Task: estimate the r²SCAN result for Cu1 Fe1 I4 (space group C2, No. 5).
Answer: a-axis length 8.806 Å, b lattice parameter 11.49 Å and length of lattice vector c 6.229 Å

Q: What does r²SCAN give for Sn substituting for Sb (next to 4 Ga and 2 Sb) in In2Ga3Sb5 (space group F222) (1 in 15)?
A: The a-axis length is 3.170 Å, the b lattice parameter is 7.938 Å, the length of lattice vector c is 39.89 Å, the mean dopant-site bond length (CN = 6) is 2.944 Å and the atomic volume change ΔΩ/Ω0 is -0.095 %.

Task: estimate the PBEsol result for a (110) film of Sc5GeS4 (about 12 Å thick ({210} on the underlying cubic axes)).
Answer: a-axis length 5.202 Å, b lattice parameter 11.66 Å, nearest-neighbor distance averaged over all atoms 2.503 Å and thickness between the outermost atoms 10.71 Å

Q: What does r²SCAN give for Tl replacing Hg (Tl_Hg) in Cd3 Hg1 Se4 (space group Pmn2₁, No. 31) (1/4 substitution)?
A: The a-axis length is 8.732 Å, the b lattice parameter is 7.564 Å, the length of lattice vector c is 7.133 Å, the mean dopant-site bond length (CN = 4) is 2.843 Å and the atomic volume change ΔΩ/Ω0 is 1.412 %.

Task: estimate the r²SCAN result for HfSb2 (space group P4/nmm).
Answer: a-axis length 4.118 Å and length of lattice vector c 8.570 Å

Q: What does r²SCAN give for Al replacing In (Al_In) in In4 Pd5 Pt4 (space group P1̄, No. 2) (1/8 substitution)?
A: The a-axis length is 4.097 Å, the b lattice parameter is 7.449 Å, the length of lattice vector c is 7.476 Å, the mean dopant-site bond length (CN = 12) is 2.817 Å and the atomic volume change ΔΩ/Ω0 is -1.279 %.

Task: estimate the r²SCAN result for Sr4Au2N (space group I4/mmm).
Answer: a-axis length 5.107 Å and length of lattice vector c 15.82 Å

Task: estimate the r²SCAN result for Mg replacing Sn (Mg_Sn) in Al4 Ca3 Sn2 (space group P31m, No. 157) (1/6 substitution).
Answer: a-axis length 7.325 Å, length of lattice vector c 4.627 Å, mean dopant-site bond length (CN = 9) 3.112 Å and atomic volume change ΔΩ/Ω0 0.476 %

Q: What does r²SCAN give for Tl replacing In (Tl_In) (4-fold site) in In4 Mg1 S8 Sn1 (space group R3m, No. 160) (1/8 substitution)?
A: The a-axis length is 7.825 Å, the length of lattice vector c is 19.18 Å, the mean dopant-site bond length (CN = 4) is 2.798 Å and the atomic volume change ΔΩ/Ω0 is 2.033 %.

Task: estimate the r²SCAN result for Al1 As4 Ga6 P3 (space group Cm, No. 8).
Answer: a-axis length 6.834 Å, b lattice parameter 3.942 Å and length of lattice vector c 22.65 Å

Q: What does r²SCAN give for TiSiNbGe3 (space group C2)?
A: The a-axis length is 4.964 Å, the b lattice parameter is 8.602 Å and the length of lattice vector c is 5.032 Å.

Q: What does r²SCAN give for Mo1 W3 (space group Fm3̄m, No. 225)?
A: The a-axis length is 6.330 Å.

Experiment gives Sb2S3 (Pnma) a = 11.314, b = 3.837, c = 11.234 Å (X-ray diffraction, on the paper's own axes) and a density of 4.64 g/cm³ (orthorhombic).
Task: estimate the r²SCAN+D3(BJ) result for stibnite Sb2S3 (space group Pnma).
Answer: a-axis length 11.44 Å, b lattice parameter 3.834 Å, length of lattice vector c 11.16 Å, crystallographic density Dx 4.610 g/cc, nearest-neighbor distance averaged over all atoms 2.506 Å and mean Sb–neighbor distance (3 nearest neighbors) 2.571 Å

Q: What does r²SCAN give for Al1 Co1 La1 (space group C2/m, No. 12)?
A: The a-axis length is 11.39 Å, the b lattice parameter is 4.482 Å, the length of lattice vector c is 4.939 Å, the crystallographic density Dx is 6.167 g/cc, the nearest-neighbor distance averaged over all atoms is 2.488 Å and the β (conventional cell) is 106.1 degrees.

Task: estimate the HSE06 result for Mo substituting for Si in Lu2Si2O7 (space group C2/m) (1 in 6).
Answer: a-axis length 6.734 Å, b lattice parameter 8.951 Å, length of lattice vector c 4.848 Å, mean dopant-site bond length (CN = 4) 1.891 Å and atomic volume change ΔΩ/Ω0 2.993 %

Task: estimate the r²SCAN result for S replacing P (S_P) in P2 Sb1 Se3 Y6 (space group P1̄, No. 2) (1/6 substitution).
Answer: a-axis length 4.087 Å, b lattice parameter 8.269 Å, length of lattice vector c 9.204 Å, mean dopant-site bond length (CN = 6) 2.831 Å and atomic volume change ΔΩ/Ω0 -0.349 %